formula  symmetry  experimental value  functional  remark  V/N [Å3/atom]
Ag1 As2 Pd1 Sr1  P4/nmm  -  GGA-PBEsol  -  20.4
Ac1 N4 V1 Zn2  I$\bar{4}$2m  -  GGA-PBEsol  -  13.0
Au1 B2 Si1 V4  Amm2  -  HSE  -  12.0
Ru3 Ta1  P6$_{3}$/mmc  -  HSEsol  -  14.1
Cr5 Mn1 Ta6  Immm  -  r²SCAN  -  14.5
Ba1 Pb3 S1 Se3  I4/mmm  -  r²SCAN  -  30.7
Sb2 Sc1 Y1  P$\bar{3}$m1  -  GGA-PBEsol  -  27.2
Au2 Cu1 Te4 Zr1  Fmm2  -  r2SCAN+rVV10  -  29.9
As1 S2 Sc4 Se1  Cmmm  -  GGA-PBEsol  -  18.5
Al1 Ge1 Te3  P$\bar{3}$1m  -  rVV10  -  30.8
Cs2ZnSnTe4  I-42m  -  r²SCAN  -  39.2
Mn2CoNi  I-4m2  -  r²SCAN  doubtful: it relaxed to a cell whose proportions differ from the given one's by over 8%  12.4
Pd7 Ti1  I4/mmm  -  GGA-PBEsol  -  14.5
Sn4GeTe5  I4  -  HSE  -  31.4
MgZnSiO4  Cm  -  WC  -  11.1
As4 Ba3 Ir3 Ni1 Ru2 Sb2  P1  -  PET-OMat-S (machine-learned potential)  -  22.9
Ir4 S3 Sb4 Te1  R3  -  HSE  -  19.3
Cu3AgTiTe4  I222  -  PET-OMat-S (machine-learned potential)  -  25.4
Mg1 O4 Te1  F$\bar{4}$3m  -  SevenNet-l3i5 (machine-learned potential)  -  27.2
molybdenum diarsenide  P2$_{1}$  MoAs2 (C2): volume = 16.77 Å³/atom (diffraction)  GGA-PBEsol  -  16.7
Cd3 S1 Se4 Zn2  R3m  -  r2SCAN+D4  -  25.3
MnFe2CoNi2  P4/mmm  -  MEAM (force field)  -  11.5
Cu2V2O7  Fdd2  volume = 12.67 Å³/atom (diffraction)  MACE-MPA-0 (machine-learned potential)  not the ground state  13.5
ScPd6Sb  P4/mmm  -  GGA-PBEsol  -  15.5
As2 Ga2 In3 Sb3  C2  -  r²SCAN  -  29.8
Al2 Rh2 Si1  P$\bar{3}$m1  -  HISS  -  14.5
CuNi3O4  Fmmm  -  r2SCAN+rVV10  -  9.8
MoIr2  Pnma  -  GGA-PBEsol  -  14.3
Cl4 I1 Rb5  C2/m  -  GGA-PBEsol  -  37.5
Ga1 In7 S3 Se5  Pm  -  r2SCAN+D3(BJ)  -  27.8
Hg3 S1 Te2  Imm2  -  Stillinger-Weber (force field)  -  30.5
Na2Li2ZrS4  C2/m  -  HSE  -  21.0